Task: estimate the PW91 result for half-Heusler YAuSn (1 1 0) (F-43m, cubic) (11.7 Å film).
Answer: computed band gap 0.0 eV

When In0.5Ga0.5N (alloy, wurtzite, P63mc) is measured, the band gap is 1.75 eV (film, 295 K, optical absorption).
Q: What does GW (G0W0 from PBE) give for indium gallium nitride (InGaN2) (Pmn21, orthorhombic)?
A: The computed band gap is 1.0 eV.

When bulk TeI (P-1) is measured, the band gap is 1.1 eV (300 K, thermal activation).
Q: What does DFT (LDA) give for an atomically thin sheet of alpha-TeI (1 layer)?
A: The computed band gap is 0.6 eV.

Q: What does HSE06@PBE give for In2Ga2S3Se (Pm, monoclinic)?
A: The computed band gap is 1.8 eV.

Task: estimate the DFT-PBE result for RbNa2BO3 (Pmmn, orthorhombic).
Answer: computed band gap 2.9 eV

Task: estimate the HSE06@PBE result for BaNCSCl (0 1 0) (P21/m, monoclinic) (4.6 Å film).
Answer: computed band gap 5.4 eV

Q: What does HSE06@PBE give for the (110) surface of GeSiO4 (I41md) (6.5 Å film)?
A: The computed band gap is 4.7 eV.

Q: What does DFT-r2SCAN give for Pb2ZrTiO6 (P4/mmm)?
A: The computed band gap is 2.7 eV.